hafnium titanate (P-4m2) (pressurized to 3 GPa) was studied in TPSS (remark: doubtful), where its hole mass (harmonic mean over directions) equals 1.187 m_e.
Experimentally, Ru (A3, P63/mmc) has a Debye temperature of 580 K. Experimentally, Ru (P63/mmc) has a longitudinal speed of sound of 6728 m/s (polycrystal, 293 K). Experimentally, Ru (hcp, P63/mmc) has a Poisson's ratio of 0.25 and a transverse speed of sound of 3740 m/s. Within GGA-PBEsol, ruthenium (Fm-3m) is found to have an elastic constant C44 of 266.5 GPa, a Poisson's ratio (Hill average) of 0.248, a longitudinal speed of sound in a polycrystal of 6.961 km/s, a transverse speed of sound in a polycrystal of 4.028 km/s and an elastic Debye temperature of 560.6 K.
GaIn3Sb4 (P-43m) was studied in MACE-MPA-0 (machine-learned potential), where its Vickers hardness (empirical estimate) equals 2.879 GPa, its longitudinal speed of sound in a polycrystal equals 3.548 km/s, its transverse speed of sound in a polycrystal equals 1.873 km/s and its elastic Debye temperature equals 191.7 K.
Experimentally, unstrained LaAlGe (I41md) has a band gap of 0 eV (a metal, no gap). Within GGA-PBEsol, lanthanum aluminum germanide (I41md) (+1.5% [110] uniaxial strain, lateral dimensions fixed) is found to have a calculated band gap of 0.00 eV.
Within AM05, Cd2SSe (R-3m) is found to have a density of states within about 0.2 eV of the Fermi level of 0.226 states/eV per atom and a mean Fermi velocity of 3.106 10⁵ m/s.
AlNi3Fe3Sb (Amm2) was studied in r²SCAN, where its calculated band gap equals 0.00 eV.
Pt2Ti2SiGe (P-4m2) (uniaxially strained by -3.6% along [100]) was studied in GGA-PBEsol, where its volume equals 16.7 Å³/atom.
Sn2KRbO3 (R-3m) ((0001) in-plane biaxial strain of -0.5%) was studied in GGA-PBE (remark: without LO-TO splitting), where its highest zone-center phonon frequency equals 622 cm-1.
AlScLa2O6 (P4/mmm) was studied in PET-MAD-S 1.6 (machine-learned potential), where its volume equals 12.0 Å³/atom.
Within GGA-PBEsol, a sheet of Li3ScGa2S6 (on the lattice of Li3AlGa2S6) is found to have an electron affinity of 4.40 eV.
Within MACE-MPA-0 (machine-learned potential), Fe3RuW2 (Ama2) is found to have a volume of 12.8 Å³/atom.
ZnCdS2 (P-4m2) was studied in GGA-PBEsol, where its volume equals 21.9 Å³/atom.
Sn3Ge5 (P-43m) was studied in PET-OMat-S (machine-learned potential), where its formation energy equals 0.04 eV/atom.
In experiments on unstrained CuTi2S4 (Fd-3m), the volume is 17.89 Å³/atom (293 K, diffraction). thiospinel CuTi2S4 (Fd-3m) (+2% biaxial strain in the (001) plane) was studied in GGA-PBE, where its volume equals 18.3 Å³/atom.
FeMn3Si4 (R3) was studied in GGA-PBE, where its lattice constant a equals 6.370 Å, its lattice constant c equals 7.766 Å, its density equals 6.079 g/cm³ and its mean distance to the nearest neighbour equals 2.276 Å.
As measured, In3Y (Pm-3m) has a volume of 24.33 Å³/atom (diffraction). AuCu3-type In3Y (Pm-3m) was studied in LDA, where its volume equals 23.0 Å³/atom.
Measurements on unstrained SnO2 (P42/mnm) find a Poisson's ratio of 0.291 (polycrystal, 293 K). fluorite-type tin dioxide (Fm-3m) (using the ZrO2 cell parameters) was studied in GGA-PBEsol, where its Poisson's ratio (Hill average) equals 0.363.
Within GGA-PBE, AgLi (Pm-3m) (using the MgAg cell parameters) is found to have a mean distance to the nearest neighbour of 2.887 Å and a mean distance from the Li site to its 8 nearest neighbours of 2.887 Å.
Within GGA-PBE, NbTaC2 (P4/mmm) is found to have a density of states within about 0.2 eV of the Fermi level of 0.337 states/eV per atom.
Within r²SCAN, sodium nickel oxide (P63/mmc) is found to have a net magnetic moment of 0.25 μB/atom.
Within GGA-PBE, Ti2CuScO6 (I-42m) is found to have a formation energy of -2.51 eV/atom.
Within GGA-PBEsol, Ti2ZrNbSi4 (Pm) is found to have a formation energy of -0.83 eV/atom.
CuNiCo (Imm2) (applied [010]–[100] shear of +3.6%) was studied in GGA-PBE, where its density of states within about 0.2 eV of the Fermi level equals 1.149 states/eV per atom, its mean Fermi velocity equals 2.374 10⁵ m/s, its spin polarisation near the Fermi level equals -73.46 % and its largest spin moment on one atom equals 1.688 μB.
Measurements on unstrained SiC (alpha, wurtzite, P63mc) find an electron mass of 0.6 m_e (300 K). Within GGA-PBEsol, 27R-SiC (R3m) (+3% biaxial strain in the (0001) plane) is found to have a mean electron effective mass of 0.37 m_e.